DFT results

| Compound | Space group | Case | Method | Theoretical band gap [eV] | experiment |
|---|---|---|---|---|---|
| AsGa3P2 | Imm2, No. 44 | - | DFT (LDA) | 1.18 | - |
| Ge3O8Si | C2/m, No. 12 | +2% uniaxial strain along [001], other dimensions held | HSE06@PBE | 4.06 | - |
| InGaO3 | Cm | -3% uniaxial strain along [010] | PBE+D3 | 1.02 | unstrained InGaO3 (β-Ga2O3 type, C2/m): band gap 3.3 eV (approximate) |
| GePb5Sn2 | P3m1, No. 156 | +0.75% uniaxial strain along [0001] | DFT-PBEsol | 0.00 | - |
| trigonal Te | P3121, No. 152 | -0.5% biaxial strain in the (0001) plane | GW (G₀W₀@PBEsol) | 0.39 | unstrained Te (P3121): band gap 0.33 eV |
| CuPt-ordered AsIn2P | - | - | SCAN | 0.41 | - |
| MoSe3Y | P3m1, No. 156 | - | DFT-HSE06 | 0.00 | - |
| Cd2KLaO4 | P4/mmm, No. 123 | +1% uniaxial strain along [100] | DFT-PBEsol | 0.00 | - |
| O6PbSrTi2 | P4/mmm, No. 123 | -0.75% biaxial strain in the (001) plane | DFT-r2SCAN | 2.32 | Pb0.5Sr0.5TiO3 (alloy): optical gap 3.55 eV (film) |
| CdIMgP | P3m1, No. 156 | -0.5% biaxial strain in the (0001) plane | PBEsol+D3(BJ) | 0.62 | - |
| AlCl2 | Pnna, No. 52 | on the lattice of GaCl2 | HSE06@PBE | 4.12 | - |
| macedonite (O3PbTi) | - | - | DFT (LDA) | 1.62 | - |
| Cl4I2Li3Na3 | P2/m, No. 10 | -3% biaxial strain in the (100) plane | PBEsol+D3(BJ) | 2.98 | - |
| MoSSeTe2W | P3m1, No. 156 | +0.5% biaxial strain in the (0001) plane | DFT-HSE06 | 0.88 | - |
| Co2FeMn | Pmmm, No. 47 | - | DFT-PBEsol | 0.00 | - |
| cubic diamond (C) | - | - | DFT-PBEsol | 4.03 | band gap 5.4 eV (diamond, 298 K) |